Calculated properties

formula	symmetry	case	experimental value	functional	remark	calculated VBM–CBM gap [eV]
MoAlO$_{2}$	R$\bar{3}$m	pressurized to 4 GPa	-	HSE06	-	0.00
SrZrSO6	P312	-	-	r²SCAN	-	2.81
ordered Ca$_{3}$As$_{1.5}$P$_{0.5}$	Cm	same cell size and shape as Sr$_{6}$As$_{3}$P	-	PBEsol	-	0.72
Ba$_{5}$Sb$_{2}$OSe	P4/mmm	same cell size and shape as Ba$_{5}$Bi$_{2}$OSe	-	PBEsol	-	0.52
Sr$_{2}$RhCdN	P4/mmm	+1% [001] uniaxial strain	-	HSE06	-	0.00
FeNiCl$_{6}$	P$\bar{3}$1m	-	-	vdW-DF-cx	-	0.00
C$_{4}$H$_{12}$CuN$_{2}$O$_{4}$	P2$_{1}$/c	pressurized to 2 GPa	-	mTASK	doubtful: the run may have ended in a false, metastable or unconverged electronic or spin state	1.89
ScGe$_{3}$	Cmcm	-	-	HSE06	-	0.00
rhombohedral MoS$_{2}$	-	-	-	DD-r2SCANH	-	1.50
CdS	P3m1	-	CdS (P63mc): band gap = 2.58 eV (at 1.3 K)	HISS+SOC	-	2.57
Ga4Al2AsSb5	C2	-1% biaxial strain in the (001) plane	-	M06-2X	-	3.34
CoPtSn$_{8}$	C222	-	-	N12	-	0.00
Rb$_{2}$CdGeSe$_{4}$	I$\bar{4}$	shear strain of +1.5% between the [100] and [001] directions	-	r²SCAN	-	1.97
RaHg$_{2}$P$_{2}$	P$\bar{3}$m1	-	-	HSE06	-	0.00
ordered MgAs$_{0.5}$P$_{3.5}$	P1	-	-	B3LYP	-	1.65
TaNb9	P4/mmm	+2% biaxial strain in the (001) plane, other dimensions held	-	rMS-RPBEl	-	0.00